Formula	Symmetry	expt.	Method	Remark	Result
BaCuSF	P4/nmm	a = 4.123, c = 9.033 Å	revPBE	-	lattice parameter a 4.172 Å; lattice parameter c 9.195 Å
1T-VSe₂	-	a = 3.356, c = 6.15 Å (C6)	PBE	-	lattice parameter a 3.341 Å; lattice parameter c 7.054 Å
monazite-type SrSeO₄	-	b = 7.34 Å (single crystal, single-crystal X-ray diffraction, on the paper's own axes)	PBEsol	-	lattice parameter a 6.841 Å; unit-cell parameter b 7.337 Å; lattice parameter c 8.619 Å; crystallographic angle β 126.79 °
chalcopyrite MgSiP₂	-	a = 5.718 Å (chalcopyrite, 298 K)	BLYP	-	lattice parameter a 5.768 Å; lattice parameter c 10.546 Å
argyrodite Ag₈GeS₆	-	a = 15.149, b = 7.476, c = 10.589 Å (diffraction, on the paper's own axes)	RPBE	it relaxed far from the starting structure	lattice parameter a 15.526 Å; unit-cell parameter b 7.834 Å; lattice parameter c 11.022 Å
perovskite NdScO₃	-	a = 5.776, b = 8.003, c = 5.576 Å (orthorhombic perovskite, Pnma setting, powder X-ray diffraction, on the paper's own axes)	r²SCANh	-	lattice parameter a 5.791 Å; unit-cell parameter b 8.006 Å; lattice parameter c 5.569 Å
monoclinic SrCrO₄	-	a = 7.065, b = 7.376, c = 6.741 Å (monazite-type, P21/n setting, powder XRD, on the paper's own axes)	revPBE	-	lattice parameter a 6.914 Å; unit-cell parameter b 7.595 Å; lattice parameter c 8.820 Å; crystallographic angle β 125.81 °
anti-ReO3 Cu₃N	-	a = 3.807 Å (ReO3 type)	BLYP	-	lattice parameter a 3.892 Å
cubic SrGeO₃	-	-	LAK	-	lattice parameter a 3.834 Å
KZn₄(BO₃)₃	P2/c	-	r²SCAN+rVV10	-	lattice parameter a 6.801 Å; unit-cell parameter b 4.981 Å; lattice parameter c 12.359 Å; crystallographic angle β 91.61 °
Ni2TiIn	Fm-3m	a = 6.099 Å (Cu2MnAl type)	PBE	-	lattice parameter a 6.127 Å
CdCl2-type FeCl₂	-	a = 3.593, c = 17.6 Å (CdCl2 type, 298 K)	optB86b-vdW	-	lattice parameter a 3.469 Å; lattice parameter c 17.580 Å
Heusler Mn₂VGa	-	a = 5.905 Å (polycrystal, X-ray diffraction)	BEEF-vdW	-	lattice parameter a 5.838 Å
Pr₂Te₄O₁₁	C2/c	-	MS2	-	lattice parameter a 12.664 Å; unit-cell parameter b 5.260 Å; lattice parameter c 16.407 Å; crystallographic angle β 105.11 °
rutile CrO₂	-	a = 4.41 Å	r²SCAN	-	lattice parameter a 4.406 Å
monazite NdPO₄	-	b = 6.95 Å (diffraction, on the paper's own axes)	r²SCAN+rVV10	-	lattice parameter a 6.394 Å; unit-cell parameter b 6.956 Å; lattice parameter c 8.133 Å; crystallographic angle β 126.40 °
Hf₅Sn₃	P6₃/mcm	a = 8.333, c = 5.694 Å (X-ray powder diffraction)	r²SCAN+D4	-	lattice parameter a 8.393 Å; lattice parameter c 5.693 Å
MnBr₂	P3̄m1	a = 3.868 Å (CdI2 type)	r²SCAN	-	lattice parameter a 3.863 Å; lattice parameter c 6.527 Å
monoclinic CsH₂PO₄	P2₁/m	a = 7.907, b = 6.388, c = 4.888 Å (monoclinic, paraelectric room-temperature phase, 300 K, powder X-ray diffraction, on the paper's own axes)	SCAN	-	lattice parameter a 4.901 Å; unit-cell parameter b 6.260 Å; lattice parameter c 7.904 Å; crystallographic angle β 108.82 °
B33 ZrPd	-	-	vdW-DF3-opt2	-	lattice parameter a 3.353 Å; unit-cell parameter b 10.342 Å; lattice parameter c 4.345 Å
Cs₂CdGe₃S₈	P2₁2₁2₁	a = 7.419, b = 12.51, c = 17.084 Å (293 K, diffraction, on the paper's own axes)	r²SCAN	-	lattice parameter a 7.504 Å; unit-cell parameter b 12.984 Å; lattice parameter c 17.238 Å
monoclinic PbCrO₄	-	b = 7.438 Å (single crystal, single-crystal X-ray diffraction, on the paper's own axes)	LDA	-	lattice parameter a 6.659 Å; unit-cell parameter b 7.284 Å; lattice parameter c 8.539 Å; crystallographic angle β 127.24 °
PbVO₂(SeO₃)F	Pbca	a = 8.147, b = 13.026, c = 9.812 Å (293 K, diffraction, on the paper's own axes)	LDA	-	lattice parameter a 8.004 Å; unit-cell parameter b 12.633 Å; lattice parameter c 9.618 Å
zircon ErVO₄	-	a = 7.096, c = 6.273 Å (powder)	BLYP	-	lattice parameter a 7.194 Å; lattice parameter c 6.339 Å